DFT results

PBEsol predicts that CaIr2Be3 in P6/mmm has a total magnetic moment per atom of 0.0 Bohr magnetons per atom.

r²SCAN+rVV10 predicts that a film of tetragonal CdSnAs₂(110) on chalcopyrite AgGaTe₂(110) has a work of separation (WoS) of 1.07 J m⁻², a shortest nearest-neighbor distance across the interface of 2.42 Å and an interface dipole potential step ΔV of -0.0423 eV.

r²SCAN+rVV10 with HSE06 band edges predicts that a tetragonal MgF₂(100)/rhombohedral RbLaSe₂(101̄4) heterostructure has a valence-band edge of MgF₂ above that of RbLaSe₂ of -5.09 eV and a conduction-band edge of MgF₂ above that of RbLaSe₂ of 1.67 eV.

r2SCAN gives HfTiC2 in R-3m a total magnetic moment per atom of 0.0 Bohr magnetons per atom.

r²SCAN+rVV10 gives Im-3m Mo(100) on R-3c Al2O3(01-12) (remark: this method failed a lab check: work of separation) a work of separation (WoS) of 1.98 J m⁻².

r2SCAN gives θ-tantalum nitride a volume of 11 Å³/atom. As measured, it has a volume of 10.78 Å³/atom (diffraction).

r²SCAN+rVV10 predicts that a film of hexagonal GaN(101̄0) on trigonal SiO₂(101̄0) has a shortest nearest-neighbor distance across the interface of 1.79 Å.

r2SCAN predicts that trigonal indium tellurate in P321, #150 has a formation energy of -1.6 eV per atom.

a dielectric-dependent hybrid + SOC predicts that PbTiO3/NaTa0.5Sb0.5O3 on LaAl0.5Ga0.5O3(001) has a valence-band edge of PbTiO₃ above that of NaTa₀.₅Sb₀.₅O₃ of 2.04 eV, a calculated band gap of PbTiO₃ of 2.24 eV and a calculated band gap of NaTa₀.₅Sb₀.₅O₃ of 5.53 eV.

r²SCAN+rVV10 gives Fd-3m Pd13Te3(110) on Fm-3m KCl(100), fit 2 (remark: this method failed a lab check: work of separation) a work of separation (WoS) of 0.496 J m⁻².

r²SCAN with hybrid band edges gives AlTmO₃ on a GaN substrate (remark: a learned potential made the glass; this method failed a lab check: barrier for electrons; 4f levels left out) a conduction-edge offset (barrier for electrons) of 1.98 eV.

r²SCAN+rVV10 gives a film of cubic HfB₁₂(100) on 4H SiC(112̄0) (remark: this method failed a lab check: work of separation) a work of separation (WoS) of 3.69 J m⁻².